{"formula": "ordered Ge0.5Si0.5C", "sg": "Pmm2, No. 25", "xc": "TPSS", "DOS within ~0.2 eV of EF [states/eV per atom]": 0.256, "average vF [10⁵ m/s]": 7.717}
{"formula": "Ca3ScNSb2", "sg": "Immm, No. 71", "case": "uniaxial [010] strain of -0.5%", "xc": "BEEF-vdW", "DOS within ~0.2 eV of EF [states/eV per atom]": 0.026, "strain energy Es [meV/atom]": 0.232, "uniaxial stress (tension positive) [GPa]": -0.568}
{"formula": "Cu3CS4", "sg": "I-42m, No. 121", "case": "uniaxial [001] strain of -0.5%", "xc": "DFT (r2SCAN)", "remark": "doubtful: the average over energy may be far from the value at the Fermi level itself, and can even change the other way", "DOS within ~0.2 eV of EF [states/eV per atom]": 0.627}
{"formula": "Ge3Si4C3", "sg": "Cm, No. 8", "case": "under an applied pressure of 16 GPa", "xc": "PBEsol+D3(BJ)", "remark": "doubtful: the k-mesh, or the interpolation on it, may be too coarse", "DOS within ~0.2 eV of EF [states/eV per atom]": 0.122}
{"formula": "L10 CoPt", "sg": "P4/mmm", "xc": "LDA (VWN)", "DOS within ~0.2 eV of EF [states/eV per atom]": 1.146, "average vF [10⁵ m/s]": 3.836, "electron spin polarization in an energy window around EF [%]": -57.50, "largest atomic spin magnetic moment [μ_B]": 1.786, "lab value": "ordered moment 1.7 μB (for Co, on a powder)"}
{"formula": "Mn3AsCl2Br", "sg": "Pm, No. 6", "case": "-1.5% equibiaxial strain in (010)", "xc": "DFT-LDA", "DOS within ~0.2 eV of EF [states/eV per atom]": 0.738, "electron spin polarization in an energy window around EF [%]": -88.49, "largest atomic spin magnetic moment [μ_B]": 4.458}
{"formula": "Co2Ge3", "sg": "C2/c", "xc": "DFT (PBEsol)", "DOS within ~0.2 eV of EF [states/eV per atom]": 0.438}
{"formula": "La3Te4", "sg": "R-3m, No. 166", "case": "cell parameters taken from La3Se4", "xc": "optPBE-vdW", "DOS within ~0.2 eV of EF [states/eV per atom]": 0.351}
{"formula": "Ta2TiMoSi4", "sg": "Pmm2, No. 25", "case": "uniaxial [010] strain of -0.5%", "xc": "TM", "DOS within ~0.2 eV of EF [states/eV per atom]": 0.425}
{"formula": "TaCo4Ge5", "sg": "P4/mmm, No. 123", "xc": "hybrid DFT (HSE06)", "DOS within ~0.2 eV of EF [states/eV per atom]": 0.301, "electron spin polarization in an energy window around EF [%]": 21.62, "largest atomic spin magnetic moment [μ_B]": 1.245}
{"formula": "VZrCN", "sg": "R3m", "case": "+0.5% uniaxial strain along [0001]", "xc": "DFT (PBEsol)", "DOS within ~0.2 eV of EF [states/eV per atom]": 0.433, "average vF [10⁵ m/s]": 4.117, "strain energy Es [meV/atom]": 0.330, "uniaxial stress (tension positive) [GPa]": 2.043}
{"formula": "Hf2TiW3C2", "sg": "P3m1", "xc": "OFR2", "DOS within ~0.2 eV of EF [states/eV per atom]": 0.901}
{"formula": "TiPdGe", "sg": "P-62m, No. 189", "case": "uniaxial [1-100] strain of +2%", "xc": "DFT (PBEsol)", "DOS within ~0.2 eV of EF [states/eV per atom]": 0.491, "strain energy Es [meV/atom]": 2.733, "uniaxial stress (tension positive) [GPa]": 2.944}
{"formula": "LaN2", "sg": "Fm-3m, No. 225", "xc": "PBEsol+SOC", "DOS within ~0.2 eV of EF [states/eV per atom]": 1.361}
{"formula": "GaBi", "sg": "I4/m, No. 87", "case": "under an applied pressure of 4 GPa", "xc": "DFT (PBEsol)", "DOS within ~0.2 eV of EF [states/eV per atom]": 0.449}
{"formula": "Fe2Co", "sg": "Cmcm, No. 63", "xc": "DFT (PBEsol)", "DOS within ~0.2 eV of EF [states/eV per atom]": 0.656, "electron spin polarization in an energy window around EF [%]": -26.41, "largest atomic spin magnetic moment [μ_B]": 2.541, "magneto-crystalline anisotropy energy per atom (positive values indicate an easy axis) [meV/atom]": 0.012, "K_MCA (> 0 for an easy axis) [MJ/m³]": 0.173, "orbital part of the moment on the most strongly magnetic element [μ_B]": 0.050}